When PdSiS2Te (space group C2/m) is calculated with OFR2, the theoretical E_g^dir is 1.247 eV.
We ran r2SCAN on C8H4Cr2O8P2 (space group Cmce) and found that its theoretical E_g^dir is 2.228 eV.
We ran HSE06@PBE on Ga2AlN3 (space group Cmc21) (-1.5% strain applied along the [001] axis) and found that its theoretical E_g^dir is 4.031 eV. Measurements on Ga2AlN3 (alloy, P63mc) find a band gap of 4.09 eV (film, photoluminescence peak).
We ran M06-SX on WMo3Se8 (space group P-6m2) (-3% biaxial strain in the (0001) plane, other dimensions held) and found that its theoretical E_g^dir is 2.433 eV.
When AgC4N3 (space group Ima2) (ε_biax = -0.8% in the (010) plane) is calculated with LC-ωPBE, the theoretical E_g^dir is 9.975 eV.
We ran HSE12s on LiAgAl2Sn2Se8 (space group Imm2) (+1.5% uniaxial strain along [001]) and found that its theoretical E_g^dir is 0.898 eV and its optical transition energy (median) is 5.352 eV.
We ran HSE06+D3(BJ) on Bi4SrO6Br2 (space group I4/mmm) (remark: doubtful) and found that its theoretical E_g^dir is 1.021 eV.
When Zn3Mg3S2Se4 (space group P3m1) (at 4 gigapascals) is calculated with RS-DDH, the theoretical E_g^dir is 3.329 eV.
When HgZn2Te3 (space group P1) ([001] axis strained by +2.4%, remaining dimensions unchanged) is calculated with r2SCAN, the theoretical E_g^dir is 0.634 eV.
We ran PBEsol on YLa7O12 (space group Pm) (ε_biax = +1.6% in the (001) plane, all other strains zero) and found that its theoretical E_g^dir is 2.724 eV.
When Lu2Si2O7 (space group C2/m) is calculated with r²SCAN50, the theoretical E_g^dir is 9.848 eV. Experimentally, it has an optical gap of 7.15 eV (10 K, exciton peak in synchrotron VUV luminescence excitation).
We ran r2SCAN on anti-Ruddlesden–Popper Bi2Ca4O ([100] axis strained by +1.5%, remaining dimensions unchanged) and found that its theoretical E_g^dir is 1.443 eV.
When NbSrNO2 (space group Ima2) is calculated with vdW-DF, the theoretical E_g^dir is 1.576 eV. Experiment gives NbSrNO2 (alloy, I4/mcm) a band gap of 1.9 eV (optical absorption edge).
We ran LDA on HgPb2O2Cl2 (space group C2/m) and found that its theoretical E_g^dir is 2.207 eV.
When Be3Cd5S7Te (space group Cm) (-3% strain applied along the [010] axis) is calculated with r²SCAN0, the theoretical E_g^dir is 3.108 eV.
We ran HSE06 on hemusite (MoSnCu6S8) (at 4 gigapascals) and found that its theoretical E_g^dir is 1.946 eV and its harmonic average of the effective mass of holes over crystal directions is 0.559 m₀.